DFT results

[r²SCAN+D3(BJ)] ZnY₂Cu₂ [P4/mbm]: formation energy = -0.26 eV per atom
[HSE] Ca2ScPd4Ge3 [P-4m2]: calculated bandgap = 0.00 eV
[r²SCAN+SOC] ScHf2N3 [P-3m1]: calculated bandgap = 0.00 eV
[GGA-PBEsol] Nb₃TiB₂Sn₂ [P3m1], in the unit cell of Nb₃TiC₂Sn₂: density of states within about 0.2 eV of the Fermi energy = 0.447 states/eV per atom, G_VRH = 97.73 GPa, VRH-averaged elastic modulus E = 249.4 GPa, elastic stiffness constant C11 = 277.3 GPa, elastic stiffness constant C12 = 119.6 GPa, elastic stiffness constant C13 = 143.6 GPa
[DFT-LDA] MgAg2SiTe4 [I-42m], -1.5% uniaxial strain along [110], other dimensions held: directional harmonic mean hole mass ⟨1/m_h*⟩⁻¹ = 0.209 m0
[mBJ] C₁₀H₁₄FeN₄O₁₂ [P1̄], under 2 GPa pressure: net magnetization = 0.10 μB per atom
[HSE] Li2PbSnS2Se2 [P2], +1.5% biaxial strain in the (001) plane: atomic volume = 24.5 Å³ per atom
[r²SCAN+D3(BJ)] C₄H₆N₄O₃Se₂ [P1̄]: atomic volume = 11.1 Å³ per atom
[SOGGA] PbZnTe₂ [P4/mmm]: elastic stiffness constant C13 = 25.23 GPa, elastic stiffness constant C33 = 108.7 GPa, elastic stiffness constant C44 = 14.14 GPa, Hill-averaged Poisson ratio = 0.309, longitudinal wave velocity of the polycrystalline aggregate = 3.221 km/s, polycrystalline transverse sound velocity = 1.694 km/s
[rev-vdW-DF2] Cl [Cmce] (remark: without LO-TO splitting): highest-frequency Γ mode without LO–TO splitting = 451 cm-1; vs measured: highest zone-centre phonon 539 cm⁻¹ (Raman spectroscopy)
[GGA-PBEsol] Tl2SnSeTe [P21/m], on the lattice of K2SnSeTe: optical transition energy (median) = 2.321 eV
[SevenNet-l3i5 (machine-learned potential)] ZrScCu [P4/nmm]: formation energy = -0.17 eV per atom
[SevenNet-0 (machine-learned potential)] C₄H₆Te₄ [P2₁/c] (remark: doubtful: it includes the strain energy of another functional's geometry): formation energy = 0.15 eV per atom
[GLLB-SC] orthorhombic FeSi₂, -3% biaxial (010) strain at constant perpendicular cell length: calculated direct band gap = 1.520 eV; vs measured: unstrained FeSi2 (β, Cmce): smallest direct gap 0.84 eV (298 K, optical measurements)
[HSE] Hf5Ta [P-62m] (remark: doubtful: it includes the strain energy of another functional's geometry): formation energy = 0.10 eV per atom
[r²SCAN] NdMgPO [R3̄m]: calculated bandgap = 1.22 eV